RbTbSe2 (R-3m): calculated and measured properties

Lattice constant c. Calculations give 23.85 Å with hybrid DFT (HSE06), 23.99 Å with DFT (PBE), 23.69 Å with r2SCAN+D3, 23.82 Å with rVV10, 23.85 Å with LAK, 23.81 Å with r2SCAN0, 23.7 Å with vdW-DF-cx, 23.63 Å with vdW-DF3-opt2, 23.85 Å with PBE0, 23.73 Å with MS2, 24.2 Å with vdW-DF2, 23.85 Å with DFT (r2SCAN), 23.21 Å with DFT-LDA and 23.58 Å with DFT (PBEsol). Experiment gives 23.631 Å (153 K, diffraction).

Volume. Calculations give 29.78 Å³/atom with DFT (PBEsol), 30.86 Å³/atom with PBE0, 30.12 Å³/atom with vdW-DF3-opt2, 28.6 Å³/atom with DFT-LDA, 30.31 Å³/atom with optB86b-vdW, 30.79 Å³/atom with revTPSS, 30.32 Å³/atom with AM05, 30.95 Å³/atom with hybrid DFT (HSE06), 31.53 Å³/atom with LAK, 31.4 Å³/atom with DFT (PBE), 30.86 Å³/atom with DFT (r2SCAN), 33.06 Å³/atom with vdW-DF2, 30.56 Å³/atom with r2SCAN+D4 and 29.98 Å³/atom with revPBE+D3. In the lab it is 30.37 Å³/atom (153 K, diffraction).

Lattice constant a. Calculations give 4.183 Å with DFT (PBEsol), 4.23 Å with optB88-vdW, 4.234 Å with PBE0, 4.191 Å with HSEsol, 4.19 Å with vdW-DF-cx, 4.207 Å with r2SCAN+rVV10, 4.132 Å with DFT-LDA, 4.234 Å with DFT (r2SCAN), 4.156 Å with HSE06+D3, 4.341 Å with BLYP, 4.259 Å with DFT (PBE), 4.24 Å with hybrid DFT (HSE06), 4.205 Å with AM05 and 4.228 Å with r2SCAN0. Measurements give 4.22 Å (153 K, diffraction).